First-principles data

r²SCAN run on hexagonal AlNb₄N₃ (P6₃/mmc, No. 194) finished: enthalpy of formation = -1.0 eV per atom
GGA-PBEsol run on CuSnBi (P-43m) finished: volume per atom = 24 Å³ per atom
GGA-PBEsol run on trigonal Mg₅SrP₄ (P-3m1, No. 164) finished: volume per atom = 21 Å³ per atom
DFT-LDA run on cubic BaZrO3 (Pm-3m), -3% biaxial strain in the (110) plane, other dimensions held finished: direction-averaged optical dielectric constant = 4.932, orientationally averaged refractive index in the long-wavelength limit = 2.221 [measured: unstrained BaZrO3 (Pm-3m): electronic permittivity 4]
AM05 run on orthorhombic SnCdCu₂Se₃Te (Aem2, No. 39) (remark: doubtful: it includes the strain energy of another functional's geometry) finished: enthalpy of formation = -0.2 eV per atom
rVV10 run on orthorhombic C₆H₄FN₃ (Fdd2, No. 43) finished: volume per atom = 10 Å³ per atom
PET-OMAD-S (machine-learned potential) run on orthorhombic Ga₂AlZn₃Au₆Sr₃ (F222, No. 22), -1% (010) biaxial strain finished: volume per atom = 21 Å³ per atom
mBEEF run on orthorhombic CuCoRuTi (Pmmm, No. 47) finished: net spin moment = 0.4 Bohr magnetons per atom
HSE06+D3 run on monoclinic TiHf₂S₄Se₂ (Cm, No. 8) finished: calculated band gap = 1.0 eV
r²SCAN run on trigonal Ni₂BaGe₂O₈ (P-3, No. 147) finished: net spin moment = 0.0 Bohr magnetons per atom
PET-OMAD-S (machine-learned potential) run on orthorhombic CrVCaB₆ (Imm2, No. 44), -0.8% (001) biaxial strain finished: volume per atom = 9 Å³ per atom
BEEF-vdW run on AlGa3Sn4Se4 (Pm), on the lattice of AlGa3Sn4Te4 finished: calculated band gap = 0.0 eV
r²SCAN run on Mn3P (I-4), -0.8% uniaxial strain along [001] (remark: doubtful) finished: E_strained − E_unstrained = 0.574 meV atom⁻¹, uniaxial stress (+ tensile, − compressive) = -1.795 GPa
HSE run on cubic TaSn₂LaO₆ (Fm-3m, No. 225) (remark: doubtful) finished: optical constant k at λ = 589 nm = 0.002
GW (G0W0@HSE06) run on tetragonal MoLa₂O₆ (I-42m, No. 121) finished: calculated band gap = 6.0 eV [measured: band gap 3.65 eV (powder, absorption edge from reflection spectrum)]
GGA-PBEsol run on PtGeO (Pca21) finished: bulk elastic modulus = 171 GPa
SCAN+rVV10 run on orthorhombic VH₄ (Cccm, No. 66) finished: volume per atom = 5 Å³ per atom
r2SCAN+D3(BJ) run on monoclinic In₄Sc₂Te₃S₅ (Pm, No. 6), +0.75% shear, axes [100] and [010] finished: density of states within about 0.4 eV of the Fermi energy = 0.309 states/eV per atom, E_strained − E_unstrained = 0.099 meV atom⁻¹, shear component of the stress tensor = 0.153 GPa
GGA-PBEsol run on Fe7Ga3 (C2/m) finished: bulk elastic modulus = 183 GPa
GGA-PBEsol run on wurtz-stannite Cu₂MgSiS₄, +0.5% (001) biaxial strain finished: electron band mass = 0.23 m₀
r²SCAN run on Ir7Sn (Fm-3m) finished: aggregate shear-wave velocity V_S = 2.957 km/s, Debye characteristic temperature from elastic data = 399.3 K
GGA-PBEsol run on rhombohedral Pb₄STe₃ (R-3m, No. 166), +1.5% (0001) biaxial strain finished: calculated band gap = 0.3 eV
TASK run on tetragonal RuV₇ (I4/mmm, No. 139) finished: 589 nm reflectivity = 61.10 %, refractive index n (λ = 589 nm) = 3.717, optical constant k at λ = 589 nm = 3.996, refractive index n (λ = 193 nm) = 0.770, optical constant k at λ = 193 nm = 2.734
PBEsol+DMFT run on rhombohedral Ti₃Te₂Se (R32, No. 155), at the lattice parameters of Zr₃Te₂Se finished: max. long-lived d moment (PM state) = 0.182 μB, largest instantaneous d-electron local moment = 1.707 μB, quasi-particle mass in units of the bare band mass = 1.339